Cu3AgCo2 in Pm by GGA-PBEsol => electronic density of states near the Fermi level (within about 0.2 eV) 0.814 states/eV per atom, spin polarization ratio near the Fermi energy -61.32 %, maximum local spin moment 1.582 μ_B
HfTiCN in R3m, uniaxially strained by +1.2% along [0001] by MACE-MPA-0 (machine-learned potential) => strain energy 1.936 meV/atom, σ (uniaxial, tension positive) 4.682 GPa
Sr2TiVO6 in P4/mmm, +0.8% biaxial strain in the (100) plane by MACE-MPA-0 (machine-learned potential) => V/N 12.3 A^3/atom
Cr2Te3 in R-3 by GGA-PBEsol => V/N 22.8 A^3/atom [experiment: Cr2Te3 (P-31c): volume 24.27 Å³/atom (diffraction)]
PtMn3N in R-3m, biaxial ε∥ = +2%, (10-10) plane by PET-OMat-S (machine-learned potential) => V/N 12.9 A^3/atom [experiment: unstrained PtMn3N (Pm-3m): volume 12.53 Å³/atom (diffraction)]
BaFe2SnO6 in R32 by GGA-PBEsol => volumetric mass density 6.823 g/cm^3, avg. NN distance rNN 2.030 angstrom, a 5.416 angstrom, c 13.33 angstrom, average nearest-neighbor distance at the 6-coordinate Fe site 1.950 angstrom
GaInSbAs in R3m by GGA-PBE => formation energy per atom -0.18 eV/atom
Si2GeSn in Pmm2, +1% uniaxial strain along [001] by PET-OMAD-S (machine-learned potential) => strain energy 0.418 meV/atom, σ (uniaxial, tension positive) 0.593 GPa
AuInS3 in C2/c, biaxial ε∥ = +1.2%, (100) plane by GGA-PBE => conduction-band effective mass 0.69 m_0
Ir3CoHf4Sb4 in P-43m, uniaxially strained by +3% along [111] by MACE-MPA-0 (machine-learned potential) => strain energy 10.07 meV/atom, σ (uniaxial, tension positive) 5.375 GPa
L12 Cu3Au in Pm-3m by GGA-PBE => V/N 13.5 A^3/atom [experiment: volume 13.08 Å³/atom (diffraction)]
Fe4Zr3Sb2 in P-62m, P = 3 GPa by GGA-PBEsol => V/N 16.0 A^3/atom
Al8As7Bi in Pmm2 by HSE06@PBE => computed Eg 1.19 eV
NiCoPd2 in P-6m2 by EAM (force field) => lowest optical phonon frequency at Γ (imaginary shown as negative) 61.03 cm-1
GeSi2C3 in P6_3mc by GGA-PBEsol => Voigt–Reuss–Hill shear modulus 174.0 GPa, VRH Young's modulus 408.9 GPa, elastic stiffness constant C11 464.0 GPa, elastic stiffness constant C12 108.2 GPa, elastic stiffness constant C13 55.48 GPa
MgZnO2 in R-3m, +2% biaxial strain in the (0001) plane by GLLB-SC => computed minimum vertical band gap 4.747 eV [experiment: MgZnO2 (alloy, P63mc): band gap 4.5 eV (film)]